SnGeSSe (Pm)
functional: r2SCAN+rVV10
hole effective mass (harmonic mean over directions): 0.466 m₀

rhombohedral Hf2CN (R-3m, No. 166)
functional: r²SCAN
unit-cell edge length a: 3.234 Å
cell length c: 15.86 Å
ρ_calc: 13.28 g/cc
mean nearest-neighbour distance: 2.282 Å
smallest first-neighbour distance of carbon: 2.275 Å
d_max from C to its first coordination shell: 2.275 Å

B2 AuZn (Pm-3m, No. 221), +4.5% [001]/[110] shear strain
functional: GGA-PBE
frequency of the lowest Γ-point optical mode (negative values denote imaginary frequencies): 109.1 1/cm

tetragonal Ba2PbSnO6 (P4/mmm, No. 123)
functional: SevenNet-l3i5 (machine-learned potential)
ΔHf: -1.93 eV/atom

TlSe-type TlInTe2, +4.5% [100]/[001] shear strain
functional: LDA
hole effective mass (harmonic mean over directions): 0.426 m₀

tetragonal Sr2ZrRuO6 (I4/m, No. 87), uniaxially strained by +1% along [100]
functional: MACE-MPA-0 (machine-learned potential)
ΔE vs. the undeformed cell: 0.642 meV per atom
axial stress under uniaxial loading (tensile positive): 1.534 GPa

Ti2Fe4SnC (P4/mmm), -1.2% biaxial strain in the (100) plane
functional: GGA-PBE
remark: doubtful: it includes the strain energy of another functional's geometry
ΔE vs. the undeformed cell: 17.28 meV per atom

tetragonal ordered Sc0.75Al0.25N (P4/mmm, No. 123), uniaxially strained by +2.4% along [110]
functional: BLYP
frequency of the lowest Γ-point optical mode (negative values denote imaginary frequencies): -228.7 1/cm

SnGeBi4Te8, sheet, -1% uniaxial strain in its plane, at right angles to a shortest lattice vector
functional: LDA
remark: doubtful: the k-points may have missed a band edge, or a crossing of bands
IP: 5.28 eV

trigonal ordered Mg0.5Cd0.25Zn0.25O (P3m1, No. 156), external pressure of 1.5 GPa
functional: LDA
remark: doubtful
ε(0): 7.7

orthorhombic PdSe2 (Pbca, No. 61)
functional: optB88-vdW
electronic density of states near the Fermi level (within about 0.4 eV): 0.590 states/eV per atom

monoclinic LiInW2O8 (P2, No. 3)
functional: PBE+U
remark: doubtful
conduction-band effective mass: 2.39 m₀

hexagonal PdGe (P63/mmc, No. 194)
functional: GGA-PBEsol
volume per atom: 19.8 Å³/atom
experimental value: PdGe (Pnma): volume = 15.75 Å³/atom (diffraction)

tetragonal ordered Li0.5Na0.5TaO3 (P4/mmm, No. 123)
functional: SevenNet-l3i5+D3(BJ) (machine-learned potential)
remark: without LO-TO splitting
highest optical phonon frequency at Γ: 905 1/cm

rhombohedral CdInAlO4 (R3m, No. 160), uniaxially strained by +1% along [11-20]
functional: GGA-PBEsol
ΔE vs. the undeformed cell: 0.451 meV per atom
axial stress under uniaxial loading (tensile positive): 1.290 GPa

tetragonal TaVSe5 (I4mm, No. 107), external pressure of 2 GPa
functional: GGA-PBEsol
volume per atom: 34.6 Å³/atom

trigonal LiNbO3
functional: GGA-PBE
remark: doubtful: it includes the strain energy of another functional's geometry
ΔHf: -2.59 eV/atom
experimental value: formation enthalpy = -1342 kJ/mol (rhombohedral, powder, 298 K, oxide melt solution calorimetry with thermochemical cycle)

monoclinic ordered Ge0.75Si0.25O2 (C2/m, No. 12), uniaxially strained by -1.6% along [100]
functional: HSE06
computed min. direct gap: 4.373 eV

cubic InCuPtSn (F-43m, No. 216)
functional: PW91
electronic density of states near the Fermi level (within about 0.2 eV): 0.485 states/eV per atom
average band velocity magnitude at EF: 7.657 10⁵ m/s

NaBiCl4, ultrathin sheet
functional: RPBE+D3
remark: doubtful
conduction-band effective mass: 0.62 m₀

monoclinic CaCdCl4 (P2/m, No. 10)
functional: PBE+D3(BJ)
bulk modulus B0: 18 GPa

tetragonal Hf2AgCd (P4mm, No. 99)
functional: PET-OMAD-S (machine-learned potential)
ΔHf: -0.13 eV/atom

hexagonal TaC (P63mc, No. 186), initial space group P63mc, form 2
functional: RPBE
remark: doubtful: it includes the strain energy of another functional's geometry
relative energy vs. the P3m1 polymorph: -0.58 meV per atom

trigonal In2GaP3 (P3m1, No. 156)
functional: MACE-MPA-0 (machine-learned potential)
bulk modulus B0: 69 GPa

trigonal Ag3Bi2SbSe6 (P-3m1, No. 164)
functional: PET-MAD-S 1.6 (machine-learned potential)
ΔHf: -0.28 eV/atom

As3N5 (Imm2), +2.4% biaxial strain in the (100) plane
functional: PBE0@PBE
computed min. direct gap: 3.626 eV

monoclinic FeCuB8 (C2/m, No. 12)
functional: PET-OMat-S (machine-learned potential)
ΔHf: 0.22 eV/atom

rhombohedral TiHfCN (R-3m, No. 166)
functional: GGA-PBEsol
computed band gap: 0.00 eV

ordered W0.5Mo0.5O3, ultrathin sheet, in-plane εxx = εyy = +2.4%
functional: LDA+U
computed band gap: 0.54 eV

tetragonal Mn6AgZnN2 (P4/mmm, No. 123)
functional: RPBE
remark: doubtful: it includes the strain energy of another functional's geometry
ΔHf: -0.11 eV/atom

hexagonal InP (P-6m2, No. 187)
functional: GFN1-xTB (tight binding)
volume per atom: 20.7 Å³/atom
experimental value: InP (F-43m): volume = 25.41 Å³/atom (diffraction)

Pt2GeSi (Pmn21)
functional: GGA-PBEsol
ΔHf: -0.61 eV/atom